Computed values

- Cu3VS4 (space group P-43m): optB88-vdW cell volume per atom 18.5 Å^3/atom; vs measured: volume = 19.59 Å³/atom (diffraction)
- magnesium orthogermanate (Mg2GeO4) (space group Cmc21), at a pressure of 5 GPa: PBEsol+D3(BJ) theoretical E_g (direct) 3.501 eV; vs measured: Mg2GeO4 (spinel, Fd-3m): optical gap = 5.1 eV (film, spectroscopic ellipsometry)
- Co1 Ge1 Ni1 Si3 (space group R3m), +1.6% axial strain along [0001] at fixed cross-section: DFT-PBEsol (remark: without LO-TO splitting) ω_max(Γ) 357 cm-1
- Al1 O8 Sc1 Ta2 (space group Cmmm): DFT-HSE06 cell volume per atom 11.1 Å^3/atom